First-principles data

| Compound | Space group | System | Theory | Calculated lowest direct bandgap [eV] | lab value |
|---|---|---|---|---|---|
| rutile GeO2 | P42/mnm | - | GW (G0W0@LDA) | 3.665 | band gap = 4.6 eV (rutile, single crystal, spectroscopic ellipsometry) |
| Ge₇Si | P3m1 | - | HSE06 | 0.625 | - |
| BaLaAlO₄ | I4mm | - | r²SCAN+rVV10 | 3.203 | - |
| rocksalt SrSe | - | +3% biaxial strain in (001), no Poisson relaxation | PBE0 | 4.251 | unstrained SrSe (NaCl type, Fm-3m): smallest direct gap = 4.47 eV (single crystal, 2 K, direct gap at X point) |
| HgZnSSe | R3m | +3% biaxial strain in (0001), no Poisson relaxation | HSE06@PBE | 1.038 | - |
| Mg₂PCl | R3m | - | RPBE | 0.496 | - |
| Rb₂PbO₃ | Cmc2₁ | biaxially strained by -2% in the (001) plane | revPBE+D3(BJ) | 1.451 | - |
| GeC | P3m1 | biaxially strained by -4.5% in the (0001) plane | HSE06@PBE | 4.250 | - |